Simulation summary

DFT-r2SCAN gives quartz (silicon dioxide) (P3_221, trigonal) (under 1.5 GPa) an average volume per atom of 12.2 Å³ per atom. Experiment gives SiO2 (P3221) at ambient pressure a volume of 12.55 Å³/atom (diffraction).
PET-MAD-S 1.6 (machine-learned potential) gives Cs2KAc3Te6 (C2/m) an average volume per atom of 44.0 Å³ per atom.